Computed values

formula & symmetry & case & functional & result & measured \\
\hline
AlSI & No. 14 & - & r2SCAN meta-GGA & density ρ 3.27 g/cm^3; energy relative to competing phases 35 meV atom⁻¹; E_coh per atom 3.63 eV/atom & - \\
Ni3In & Pm-3m & - & r2SCAN meta-GGA & density ρ 9.55 g/cm^3; energy relative to competing phases 71 meV atom⁻¹; E_coh per atom 4.13 eV/atom; N(E_F) 0.67 per eV per atom & - \\
Th3Sn2N2 & No. 12 & - & r2SCAN+rVV10 & bulk modulus 90 GPa & - \\
CaVO2 & R-3m & u: 9.0, double counting: following, bands: r2scan, kelvin: 600 & r2SCAN+DMFT at 600 K with U = 9 eV & magnetic-ion contribution to the states at the poorer edge of the DMFT gap (0 if there is no gap or a wide band sets it) 51 % & - \\
HfP2 & No. 62 & - & r2SCAN meta-GGA & modulus of rigidity (G) 94 GPa; elastic modulus 229 GPa & - \\
K2LiVO4 & C2/m & - & HSE06 hybrid DFT & calculated smallest valence-to-conduction band separation at the same k-point 5.70 eV & - \\
In4SbAs3 & P-43m & (100) surface & r2SCAN+rVV10 & surface energy per unit area 0.8 J/m² & - \\
YCo2In & No. 51 & - & r2SCAN+DMFT at 600 K with a fixed double counting & magnetic-ion contribution to the states at the poorer edge of the DMFT gap (0 if there is no gap or a wide band sets it) 0.00 % & - \\
calcite-type ScBO3 & No. 167 & - & SCAN & V/N 10 Å³/atom & volume = 9.93 Å³/atom (diffraction) \\
Fe3Ni2 & P4/mmm & (103) surface & r2SCAN meta-GGA & surface energy per unit area 2.5 J/m² & - \\
Sc3GeSe2 & Immm & - & the RPA on formation and cohesion (on r2SCAN's orbitals) & E_coh (RPA) 4.94 eV/atom; RPA-calculated E_form -1.54 eV/atom & - \\
Bi2InSe4I(1 0 -1) slab & No. 12 & - & r2SCAN+rVV10 & ionization potential (IP) 5.9 eV & - \\
RbTlGeS3 & No. 12 & - & derived from DFT (r2SCAN) & r²SCAN bandgap before the G₀W₀ correction 2.07 eV & - \\
Ta2V3B6(1 1 1) slab & No. 65 & - & r2SCAN meta-GGA & workfunction 4.4 eV & - \\
SrCaCu(PO4)2 & No. 8 & - & r2SCAN+U & calculated electronic band gap 2.5 eV & - \\
SrN2 & No. 139 & - & r2SCAN meta-GGA & V/N 15 Å³/atom & - \\
hexagonal MnSb & - & - & r2SCAN meta-GGA & density ρ 6.79 g/cm^3; energy relative to competing phases -22 meV atom⁻¹; E_coh per atom 3.12 eV/atom; N(E_F) 0.41 per eV per atom & density = 6.9 g/cm³ (hexagonal, 298 K) \\
Zr3Cr2Ga6 & Pmmn & - & r2SCAN meta-GGA & V/N 17 Å³/atom & - \\
HgWO4 & No. 15 & - & r2SCAN meta-GGA & bulk modulus 80 GPa & bulk modulus = 72.7 GPa (powder, high-pressure X-ray diffraction to 16 GPa) \\
SmNpO4 & No. 166 & - & r2SCAN meta-GGA & modulus of rigidity (G) 73 GPa; elastic modulus 194 GPa & - \\
Tl4SI2 & No. 55 & - & r2SCAN+rVV10 & V/N 37 Å³/atom & - \\
3C-SiC & F-43m & - & r2SCAN meta-GGA & V/N 10 Å³/atom & volume = 10.35 Å³/atom (diffraction) \\
Y3ZnN & No. 62 & - & r2SCAN meta-GGA & density ρ 5.41 g/cm^3; energy relative to competing phases -30 meV atom⁻¹; E_coh per atom 4.70 eV/atom; N(E_F) 0.10 per eV per atom & - \\
YMn4Al8 & No. 139 & - & r2SCAN meta-GGA & largest atomic magnetic moment 2.74 μ_B; saturation magnetic polarisation J_s 0.00 T; absolute value of the spin polarization at E_F 0.00 %; energy of the lowest non-ferromagnetic order relative to the ferromagnetic state -20 meV per magnetic atom & - \\
Y5Co5Ga & Cmcm & - & r2SCAN meta-GGA & total magnetic moment per atom 0.0 μ_B/atom & - \\
AlSiS & No. 166 & - & AFQMC on cohesion (with the RPA's size correction) & atomisation energy per atom calculated with AFQMC 4.51 eV/atom; fraction of the cohesive energy due to electron correlation 34.6 % & - \\
ordered CaSe0.8S0.2 & No. 71 & - & diffusion Monte Carlo on cohesion (with LDA's fixed nodes, against r2SCAN) & diffusion Monte Carlo correction to the cohesive energy -0.14 eV/atom & - \\
YFe4Ge2 & No. 136 & - & r2SCAN meta-GGA & V/N 15 Å³/atom & - \\
orthorhombic Ca2Si & Pnma & - & HSE06 hybrid DFT & calculated electronic band gap 0.7 eV & band gap = 0.9 eV (298 K) \\
Th4Ni2C5 & No. 47 & - & r2SCAN meta-GGA & density ρ 10.52 g/cm^3; energy relative to competing phases 56 meV atom⁻¹; E_coh per atom 6.85 eV/atom; N(E_F) 0.77 per eV per atom & - \\
corundum-type Rh2O3(01-12) slab & - & - & r2SCAN meta-GGA & ionization potential (IP) 5.0 eV & - \\
CaLaFeSbO6 & No. 1 & - & r2SCAN+U & formation enthalpy -2.6 eV/atom & - \\